Formula & Space group & Case & Theory & Atomic volume [Å3/atom] & measured \\
\hline
In2MnAlO6 & P-3m1 & 2 + 2 superlattice & PBEsol & 11.2 & - \\
Rb$_{2}$NaAuO & No. 123 & - & PBEsol & 28.0 & - \\
InAlAs2 & R3m & - & PBE & 26.3 & - \\
ordered Cd$_{0.5}$Hg$_{0.5}$S & No. 156 & 3 + 3 superlattice & CHGNet 0.3.0 (machine-learned potential) & 26.6 & - \\
Li$_{2}$InSb & No. 123 & - & PBEsol & 19.8 & - \\
ordered MgSe$_{0.5}$S$_{0.5}$ & No. 129 & 4 + 4 superlattice & PBE & 19.9 & - \\
VCr & No. 221 & 1 + 1 superlattice & PET-MAD-S 1.6 (machine-learned potential) & 12.3 & - \\
WMoTa₂CN & P2/m, No. 10 & 2/2 superlattice & r2SCAN & 13.0 & - \\
ordered InP$_{0.5}$As$_{0.5}$ & No. 115 & - & PET-OMAD-S (machine-learned potential) & 26.8 & - \\
ordered HfW$_{0.5}$Mo$_{0.5}$Si$_{2}$ & No. 25 & - & PBE & 16.2 & - \\
LiCuTa2O6 & R32 & 1 + 1 superlattice & PBEsol & 10.7 & - \\
Ta3Sb & Pm-3n & - & PBE & 18.6 & volume = 18.24 Å³/atom (diffraction) \\
AlB2-type tantalum diboride & - & - & PET-OMat-S (machine-learned potential) & 9.2 & volume = 8.93 Å³/atom (diffraction) \\
InGaSbBi & No. 156 & 3 + 3 superlattice & PET-MAD-S 1.6 (machine-learned potential) & 33.6 & - \\
MoWN2 & P-6m2 & 4 + 4 superlattice & PBE & 10.1 & - \\
ordered MoS$_{0.5}$SeTe$_{0.5}$ & No. 6 & - & rev-vdW-DF2 & 21.0 & - \\
ZnHgHf2O6 & R32 & 1 + 1 superlattice & MACE-MPA-0 (machine-learned potential) & 12.7 & - \\
ordered In$_{0.5}$Ga$_{0.5}$Sb & No. 156 & 4 + 4 superlattice & r2SCAN & 32.1 & - \\
NiPd & P4/nmm & 2 + 2 superlattice & PBE & 13.2 & - \\
1T-nickel ditelluride & No. 164 & - & PBEsol & 21.8 & volume = 22.94 Å³/atom (diffraction) \\
Mg$_{2}$LiAu & No. 166 & 2 + 2 superlattice & SevenNet-l3i5 (machine-learned potential) & 18.7 & - \\
ordered In$_{1.5}$Al$_{0.5}$NSb & No. 25 & - & PET-OMAD-S (machine-learned potential) & 21.9 & - \\
ZrSnS3Te & P1 & 1 + 1 superlattice & PET-OMAD-S (machine-learned potential) & 30.1 & - \\
ordered Cs$_{0.5}$K$_{0.5}$SnP & No. 156 & 2 + 2 superlattice & PBEsol & 30.6 & - \\